DFT results

At the r2SCAN meta-GGA level, orthorhombic La$_2$NiCuSi$_4$ [Amm2] (-2.4% equibiaxial strain in (001)) shows a density of states within about 0.2 eV of the Fermi energy of 0.275 states/eV per atom, a total energy per atom referenced to zero strain of 12.29 meV per atom and a mean biaxial stress (tension positive) of -4.528 GPa.

At the r2SCAN meta-GGA level, tetragonal ordered In$_{0.5}$Al$_{0.5}$P$_{0.5}$Sb$_{0.5}$ [P-4m2] shows a formation energy from the elements of -0.32 eV per atom.

At the DFT (PBEsol) level, cubic Sr$_2$HgGe [Pm-3m] shows a formation energy from the elements of -0.55 eV per atom.

At the optB86b-vdW level, rhombohedral Nb$_3$Ru$_4$In [R-3m] shows a density of states within about 0.2 eV of the Fermi energy of 1.055 states/eV per atom.

According to DFT (PBEsol), Fe7Pb [I4/mmm] has a density of states within about 0.2 eV of the Fermi energy of 0.753 states/eV per atom, a spin polarization P close to the Fermi level of -23.16 %, a maximum local spin moment of 2.480 Bohr magnetons, a magnetocrystalline anisotropy energy (positive for an easy axis) of -0.024 meV per atom, a magnetocrystalline anisotropy energy density (positive for an easy axis) of -0.307 MJ/m³ and an orbital moment of the most magnetic element of 0.057 Bohr magnetons.

According to DFT (PBEsol), tetragonal Y$_2$Cu$_4$As$_5$ [I4/mmm] (remark: without LO-TO splitting) has a highest-frequency Γ mode without LO–TO splitting of 233 cm^-1.

At the HSE06 hybrid DFT level, CaLaIrZn [Amm2] shows a lowest zone-center optical phonon frequency (negative if imaginary) of 69.17 cm^-1.

At the EAM (force field) level, triclinic Ta$_2$Mo$_8$AlNi [P-1] shows an incompressibility of 197 GPa.

At the HSE06 hybrid DFT level, monoclinic Al$_2$B$_4$As$_3$PSb$_2$ [Cm] (remark: doubtful) shows an electron band mass of 0.32 m0.

Experiment gives unstrained K2BaMnV2O8 (P-3m1) a volume of 15.02 Å³/atom (293 K, diffraction). At the r2SCAN meta-GGA level, trigonal K$_2$BaMnV$_2$O$_8$ [P-3m1] (+2% equibiaxial strain in (11-20)) shows a volume per atom of 15.2 Å³ per atom.

According to r2SCAN meta-GGA, ZnIn4P4Se [R3m] (+2.4% biaxial strain in the (0001) plane) has a harmonic mean of the directional hole effective masses of 0.216 m0, a total energy per atom referenced to zero strain of 12.20 meV per atom and a mean biaxial stress (tension positive) of 3.154 GPa.

According to SOGGA, tetragonal Pd$_{12}$AuSn$_3$ [P4/mmm] (under uniaxial strain of +1% in the [001] direction) has a volume per atom of 15.4 Å³ per atom.

At the SOGGA11 level, rhombohedral HfTeHI [R3m] (+6.75% [1-100]/[0001] shear strain) shows a harmonic mean of the directional hole effective masses of 0.597 m0.

At the r2SCAN meta-GGA level, monoclinic LiLaAu$_2$Zn$_2$ [C2/m] shows a volume per atom of 19.8 Å³ per atom.

At the r2SCAN meta-GGA level, tetragonal EuMg$_2$Ag$_4$ [I4/mmm] shows a net magnetic moment μ of 1.01 μB/atom.

At the r2SCAN meta-GGA level, orthorhombic ordered Cd$_{0.75}$Hg$_{0.25}$S [Amm2] (-0.75% equibiaxial strain in (010)) shows a strong-absorption edge at α = 10 × 10⁴ cm⁻¹ of 2.619 eV, an optical reflectance for 589 nm light of 19.57 %, a n(589 nm) of 2.558, an extinction coefficient k at 589 nm of 0.250, a n(193 nm) of 2.167 and an extinction coefficient k at 193 nm of 1.174.

At the r2SCAN meta-GGA level, inverse spinel dimagnesium titanate [Imma] shows an electron band mass of 1.54 m0.

At the r2SCAN meta-GGA level, tetragonal VCo [P4/nmm] shows a density of states within about 0.2 eV of the Fermi energy of 0.902 states/eV per atom, a ⟨v$_F$⟩ of 2.575 10⁵ m/s, a spin polarization P close to the Fermi level of -18.28 % and a maximum local spin moment of 1.555 Bohr magnetons.

At the DFT (PBEsol) level, tetragonal Hf$_2$VPt [P4/mmm] shows a density of states within about 0.2 eV of the Fermi energy of 1.003 states/eV per atom, a ⟨v$_F$⟩ of 3.636 10⁵ m/s, a Poisson's ratio (Hill) of 0.343, a longitudinal sound speed in the polycrystalline material of 4.152 km/s, a S-wave velocity of the polycrystalline material of 2.029 km/s and a θ$_D$ from elastic constants of 262.5 K.

At the r²SCAN-L level, hexagonal ScTaZn$_4$ [P6$_3$mc] shows a volume per atom of 15.6 Å³ per atom.

According to DFT-LDA, trigonal MgHfN$_2$ [P3m1] has a formation energy from the elements of -1.64 eV per atom.

According to optPBE-vdW, orthorhombic Ti$_2$NbCo$_3$ [Amm2] (remark: doubtful: it includes the strain energy of another functional's geometry) has a formation energy from the elements of 0.06 eV per atom.

According to r2SCAN meta-GGA, TaNi2B4 [Immm] has a density of states within about 0.2 eV of the Fermi energy of 0.368 states/eV per atom.

At the DFT (PBEsol) level, trigonal ScTa$_6$Nb$_2$ [P-3m1] (remark: doubtful) shows a density of states within about 0.2 eV of the Fermi energy of 1.249 states/eV per atom.

According to MGGAC, Se3Te2 [Cc] has an electron band mass of 0.48 m0.

Experimentally, CO2 (alpha-CO2 (cubic), Pa-3) has a highest zone-centre phonon of 2344 cm⁻¹ (film, 65 K, infrared transmission spectroscopy). At the HSE06+D3 level, CO2 [R-3c] (remark: without LO-TO splitting) shows a highest-frequency Γ mode without LO–TO splitting of 2469 cm^-1.

At the HSE06 hybrid DFT level, monoclinic ordered ScZrSe$_{1.5}$S$_{1.5}$ [Pm] shows a formation energy from the elements of -1.80 eV per atom.

At the DD-r²SCANH level, cubic ordered Sr$_{0.5}$Ca$_{0.5}$Y$_2$O$_4$ [F-43m] shows a calculated lowest direct bandgap of 6.906 eV.

According to MACE-MPA-0 (machine-learned potential), W2CoPtSi2 [R-3m] (remark: doubtful: it relaxed to a cell whose proportions differ from the given one's by over 8%) has a formation energy from the elements of 0.34 eV per atom.

According to r2SCAN meta-GGA, monoclinic Y$_2$Re$_2$CSi$_2$ [C2/m] has a volume per atom of 17.1 Å³ per atom.

When unstrained In4Se3 (orthorhombic, Pnnm) is measured, the band gap is 0.64 eV (direct). At the HSE06 hybrid DFT level, orthorhombic tetraindium triselenide (In$_4$Se$_3$) [Pnnm] (+3.6% [010]/[001] shear strain) shows a calculated lowest direct bandgap of 0.741 eV, a total energy per atom referenced to zero strain of 2.483 meV per atom and a stress in shear of 0.764 GPa.

According to TASK, CaAgTeF [P4/nmm] (+0.5% uniaxial strain along [001]) (remark: doubtful) has a harmonic mean of the directional hole effective masses of 0.597 m0.